Simulation summary

AgCuCl2 (space group R-3m) (at 8 GPa) was studied in PBEsol, where its calculated band-gap energy equals 0.2 eV.
CsSnI2Br (space group Imma, no. 74) (Imma ordering) was studied in MACE-MPA-0 (machine-learned potential), where its E_f equals -1.2 eV atom⁻¹.
Within PET-OMat-S+D3(BJ) (machine-learned potential), orthorhombic MgSiN2 (space group Pna21) is found to have an E_f of -1.4 eV atom⁻¹.
SnSi5C6 (space group P3m1, no. 156) was studied in PBE+rVV10L, where its conduction-band effective mass equals 0.41 m0.
Within PET-OMat-S (machine-learned potential), AgCuAl2 (space group R3m, no. 160) is found to have an elastic stiffness constant C44 of 49.12 GPa, a Voigt-Reuss-Hill Poisson ratio ν_VRH of 0.308, a longitudinal sound velocity v_l (polycrystalline) of 5.165 km s⁻¹, a S-wave velocity of the polycrystalline material of 2.720 km s⁻¹ and a Debye temperature from elastic constants of 363.1 K.
Within PBEsol, Li4Fe4As3Bi (space group P4mm, no. 99) (-1.6% axial strain in the [001] direction) is found to have a volume per atom of 15 Å³/atom.
Within PBE, HfSiO4 (space group Pmma) (on the lattice of GeSiO4) is found to have a mean distance to the closest neighbouring atom of 1.630 Å and a mean distance between the hafnium site and the 4 closest atoms of 1.817 Å.
Measurements on Ga2AlN3 (alloy, P63mc) find a band gap of 4.09 eV (film, photoluminescence peak). Within HSE06@PBE, Ga2AlN3 (space group Cm) is found to have a calculated band-gap energy of 3.5 eV.
Within r2SCAN, Pb2HfTiO6 (space group I4mm) (at 2.5 GPa) is found to have a volume per atom of 13 Å³/atom.
Within r2SCAN, GaSBr (space group Pmmn, no. 59) (remark: doubtful) is found to have a hole effective mass m_h* harmonically averaged over directions of 0.671 m0.
SnMoO4 (space group Cmmm, no. 65) (+1.5% biaxial strain parallel to (001)) was studied in PBE, where its total magnetic moment per atom equals 0.3 μB per atom.
Within r2SCAN+D3(BJ), ZrGeO4 (space group Cmmm) is found to have a hole effective mass m_h* harmonically averaged over directions of 1.701 m0, a VRH shear modulus G of 116.4 GPa, a polycrystalline Young's modulus (Hill) of 299.4 GPa, a Voigt-Reuss-Hill Poisson ratio ν_VRH of 0.287 and a longitudinal sound velocity v_l (polycrystalline) of 8.254 km s⁻¹.
YScSi2O7 (space group C2, no. 5) (+1% biaxial strain parallel to (001)) was studied in PBE, where its first-shell Si bond distance (max.) equals 1.654 Å and its perpendicular strain ε_⊥ along the (001) normal equals -1.035 %.
When unstrained CoSi2 (Fm-3m) is measured, the volume is 12.87 Å³/atom (diffraction). Within GFN1-xTB (tight binding), fluorite-type CoSi2 (+1.6% biaxial strain parallel to (001)) is found to have a volume per atom of 14 Å³/atom.
As measured, Ga2O3 (β, monoclinic, C2/m) has a smallest direct gap of 4.76 eV. Within HSE06@PBE, Ga2O3 (space group R-3, no. 148) is found to have a calculated minimum direct band gap of 4.590 eV.
Sc3Ta3Cd2 (space group P-4m2, no. 115) was studied in PBE, where its density of electronic states g(E) within roughly 0.2 eV on either side of the Fermi level equals 0.772 states/eV per atom.
ordered ZnS0.6Se0.2Te0.2 (space group R3m, no. 160) was studied in PBEsol, where its volume per atom equals 22 Å³/atom.
Within LDA, cubic SrTiO3 (space group Pm-3m, no. 221) (relaxed from Pmmm) is found to have a ΔE (vs. P4mm phase) of -0.01 meV per atom.
β-Ge3N4 (space group P63/m) (-3% biaxial strain in the (0001) plane) was studied in CHGNet 0.3.0+D3(BJ) (machine-learned potential), where its volume per atom equals 12 Å³/atom.
Al6Se5S (space group Cm, no. 8) was studied in PBE+D3, where its calculated band-gap energy equals 1.2 eV.
Ca3In (space group Fm-3m, no. 225) was studied in PBEsol, where its frequency of the lowest Γ-point optical mode (negative values denote imaginary frequencies) equals 84.78 cm^-1.
ordered Mg0.5Zn0.5Se (space group R-3m, no. 166) was studied in vdW-DF-cx, where its elastic stiffness constant C33 equals 132.0 GPa and its elastic stiffness constant C44 equals 33.68 GPa.
Ba2ScTaO6 (space group Pmm2, no. 25) was studied in LDA (remark: doubtful), where its E_f equals -3.7 eV atom⁻¹.
Within PET-OMAD-S+D3(BJ) (machine-learned potential), ordered Sn0.5Si0.5C (space group P3m1, no. 156) (P3m1 ordered phase, 12% dissimilar pairs) is found to have an energy measured from that of the P3m1 ordering with an unlike-pair fraction of 25% of 3.303 meV per atom.
Within GW (G0W0@PBE), BeLa2P2Te (space group P-6m2, no. 187) is found to have a calculated minimum direct band gap of 2.658 eV.
As measured, CuAlO2 (P63/mmc) has a volume of 9.99 Å³/atom (diffraction). 2H delafossite CuAlO2 was studied in PBEsol, where its volume per atom equals 10 Å³/atom.
NbMo2VS8 (space group P-6m2, no. 187) was studied in vdW-DF-cx, where its calculated band-gap energy equals 0.0 eV.
Within LDA, Co2MoVP4 (space group P-6m2, no. 187) is found to have a volume per atom of 12 Å³/atom.
Within PBE+D3(BJ), ordered AlSe0.75S0.25 (space group P3m1, no. 156) (+1.5% biaxial strain parallel to (0001)) is found to have a unit-cell edge length a of 3.739 Å, a c-axis lattice parameter of 15.98 Å, a volumetric mass density of 3.233 g cm⁻³, a mean distance to the closest neighbouring atom of 2.433 Å, a d_min(S–first shell) of 2.369 Å and a first-shell S bond distance (max.) of 2.369 Å.
Within MACE-MPA-0 (machine-learned potential), Sc2In3AlN6 (space group Cm, no. 8) (-2.4% biaxial strain parallel to (001)) is found to have a volume per atom of 12 Å³/atom.
In experiments on CsBr (Pm-3m), the formation enthalpy is -395 kJ/mol, or -2.05 eV/atom (298 K). CsCl-type CsBr was studied in MACE-MPA-0+D3(BJ) (machine-learned potential), where its E_f equals -2.0 eV atom⁻¹.
W5S6Se4 (space group Cm) (-1.6% biaxial strain in the (001) plane) was studied in PET-OMat-S+D3(BJ) (machine-learned potential), where its volume per atom equals 18 Å³/atom.